Computed values

formula	space group	system	experiment	theory	remark	result
Ce2ZrO6	P-3m1	-	-	HSE06	-	calculated least direct gap 3.42 eV
double perovskite Sr2CaWO6	P2_1/c	-	-	r²SCAN	-	depth of the self-trapped hole's level 2.21 eV; hole self-trapping energy 0.882 eV
ZrNbAg	P4/nmm	-	-	r²SCAN	-	shear modulus 45 GPa; Young's modulus 120 GPa
Rh7B3	P6_3mc	-	-	r²SCAN	-	surface energy of the lowest termination of the easiest face at the B-rich limit 2.18 J/m²; work function of the lowest termination of the easiest face at the B-rich limit 4.77 eV
InGaS3	P6_1	-	-	r²SCAN+rVV10	-	magnetic moment 0.0 μB per atom
ordered Mg0.25Hg0.75Te	I-42m	(101)-oriented surface	-	r²SCAN+rVV10	perhaps lowered by a distortion	surface energy 0.3 J/m²
TaCo2B3	Pnma	(210)-oriented surface	-	the study of adsorption in HSE06+D4 (starting from r²SCAN's structures)	-	adsorption energy of H by HSE06+D4 -0.84 eV
TlBiCu16Hg6Ge8S32	Cm	no spin	-	r²SCANh	-	formation energy -0.4 eV per atom
FeNb4S8	P63/mmc	-	-	r²SCAN	-	magnetic moment 0.0 μB per atom
K2Pd3P2	Cmcm	-	-	r²SCAN	-	density 4.54 g/cm³; energy above competing phases 82 meV/atom; cohesive energy 3.43 eV/atom; states at Fermi level 0.39 per eV per atom
Bi6MoO12	R-3	-	-	a fit to the RPA's screening (on r²SCAN's bands)	-	inverse range of the screening 1.30 Å⁻¹
Cu16Fe7PdSn8Se32	I-42m	(001)-oriented surface	-	r²SCAN	-	surface energy 0.6 J/m²
olivine-type Mg2SnSe4	-	-	-	DD-r²SCANH with spin-orbit coupling	-	excess of the least direct gap over the band gap by DD-r2SCANH 0.08 eV
LiNbO3-type ZnSnO3	R3c	-	band gap 3.4 eV	an optimally tuned hybrid with spin-orbit coupling	-	calculated band gap 3.7 eV
MgCd2Se3	Imm2	(132) surface	-	r²SCAN	-	surface energy 0.4 J/m²
InTe	P63/mmc	-	InTe (P63/mmc): band gap 1.8 eV (film, 2 layers, scanning tunnelling spectroscopy)	HSE06	-	calculated band gap 1.0 eV